First-principles data

Compound; Symmetry; Case; Method; Remark; Result; experiment
barium titanate; I4/m, No. 87; (001) biaxial strain, ε = -1%; PET-OMat-S (machine-learned potential); -; mean atomic volume 15.7 Å^3/atom; unstrained BaTiO3 (R3m): volume 12.84 Å³/atom (diffraction)
Cd1 Pb1 S2; P3m1, No. 156; at p = 2 GPa; WC; -; CBM effective mass 0.39 m₀; -
Cd1 Ge1 Mn1 O4; Imma, No. 74; (001) biaxial strain, ε = +1.2%; GGA-PBEsol; -; "cell parameter a 6.092 angstrom; b-axis lattice constant 6.225 angstrom; length of lattice vector c 8.900 angstrom; crystallographic density Dx 5.982 g/cm^3; average nearest-neighbor distance 1.982 angstrom; minimum first-shell coordination distance d_min of O 1.866 angstrom"; -
NaCrSe2; C2/m; at 2 GPa; GGA-PBE; not the ground state; CBM effective mass 0.50 m₀; -